Simulation summary

We ran DFT (PBEsol) on a neutral O vacancy (site 1 of 5) in MgZn4O5 [R3m] (30-atom cell) and found that its mean outward shift of the defect site's first shell of neighbours is -0.202 Å and its largest shift of a host atom is 0.274 Å.
We ran DFT (PBEsol) on the (100) NbSiAs surface [P4/nmm, no. 129] (film 5.2 angstroms in thickness) and found that its surface energy is 2.19 J/m².
When Vac_Te[0] in alpha-TeO2 (Te-rich limit, 24-atom supercell) is calculated with PET-OMAD-S (machine-learned potential), the formation energy is 5.22 eV.
We ran r2SCAN+rVV10 on MoSTe [R3m, no. 160] and found that its volume is 21.5 Å³ per atom.
We ran DFT (PBEsol) on the (10-11) surface of Au4Ag [R-3m] (9.9 Å film) and found that its work function is 5.05 eV.
We ran DFT (PBE) on CuLi2O2 [Immm, no. 71] and found that its largest spin moment on one atom is 0.549 μB. When CuLi2O2 (Immm) is measured, the ordered moment is 0.963 μB (orthorhombic Immm, single crystal, for Cu, 2 K, single-crystal neutron diffraction).
When the (11-20) ordered In0.5Ga0.5Sb surface [P3m1, no. 156] (film 8.9 angstroms in thickness) is calculated with DFT (PBEsol), the electron affinity is 3.87 eV.
We ran DFT (PBE) on Vac_O[0] (site 3 of 3) in NiKP3O9 [R3, no. 146] (28-atom supercell, elemental reference states) and found that its formation energy is 3.77 eV.
When the (100) CaLi2SiO4 surface [I-42m, no. 121] (film 7.6 angstroms in thickness) is calculated with r2SCAN meta-GGA, the surface energy is 1.23 J/m².
We ran SevenNet-l3i5 (machine-learned potential) on the (10-11) SnIn3Au2 surface [R-3m, no. 166] (film 8.0 angstroms in thickness) and found that its surface energy is 0.39 J/m².
We ran DFT-LDA on a (110) film of InP (approximately 12 Å thick, with N on the outermost P sites) and found that its electron affinity is 4.81 eV.
We ran DFT-LDA on the (100) GeSc2SeTe3 surface [Imm2, no. 44] (film 14.5 angstroms in thickness) (remark: doubtful: it includes the strain energy of another functional's geometry) and found that its surface energy is 0.28 J/m².
We ran PW91 on Cl_Se (next to 1 Cd and 3 Zn) in ordered Cd0.5Zn0.5Se [P3m1, no. 156] (12.5% Cl doping) and found that its theoretical widest gap near the Fermi level is 0.561 eV and its theoretical gap between filled and empty levels is 0.000 eV. Experiment gives undoped Cd0.5Zn0.5Se (alloy, F-43m) a band gap of 2.1 eV (experimental value quoted from Adachi's 2009 compilation).
We ran DFT (PBE) on the (110) tetragonal WSi2 surface (film 6.8 angstroms in thickness) and found that its density of states within about 0.2 eV of the Fermi level is 0.678 states/eV per atom.
We ran revTPSS on a sheet of ordered BiSbS1.5Te1.5 (remark: doubtful) and found that its electron affinity is 5.10 eV.
We ran DFT-LDA on S_N in MoTaN2 [P-3m1, no. 164] (on 1 of 18 sublattice sites) and found that its density of states within about 0.4 eV of the Fermi level is 0.394 states/eV per atom.
We ran DFT-LDA on Vac_Nb[0] in ferroelectric NbLiO3 (40-atom supercell) and found that its net spin moment of the cell is 5 μB and its largest spin moment on one atom is 0.999 μB.
We ran revPBE on the (001) AlMn2Sb surface [P21, no. 4] (film 9.9 angstroms in thickness) (remark: doubtful: it includes the strain energy of another functional's geometry) and found that its surface energy is 0.74 J/m².
We ran PBE+D4 on Bi3SbS4Br4 [Pm, no. 6] and found that its mean electron effective mass is 0.38 electron masses.
When a sheet of ordered Hf0.8Zr0.2Se2 [C2/m, no. 12] (1 ML) is calculated with DFT-LDA (remark: doubtful), the mean electron effective mass is 0.32 electron masses.
When NiCo3Si8 [I4/mmm, no. 139] is calculated with DFT-LDA, the density of states within about 0.4 eV of the Fermi level is 0.256 states/eV per atom.
When AuPt2 [C2/c, no. 15] is calculated with PET-OMat-S (machine-learned potential), the formation energy is 0.06 eV per atom.
We ran DFT (PBE) on ordered Ge0.5Si0.5O2 [C2, no. 5] and found that its theoretical widest gap near the Fermi level is 3.872 eV and its theoretical gap between filled and empty levels is 3.872 eV.
We ran PBE0@PBE on a sheet of InS [P63/mmc, no. 194] (2-layer stack) and found that its theoretical smallest direct gap is 2.865 eV. Experiment gives bulk InS (β, orthorhombic) a smallest direct gap of 2.58 eV.